DFT results

In experiments on Hf2Au (I4/mmm), the volume is 20.19 Å³/atom (diffraction). According to r²SCAN, Hf2Au (space group I4/mmm, #139) has a volume of 20 Å³/atom.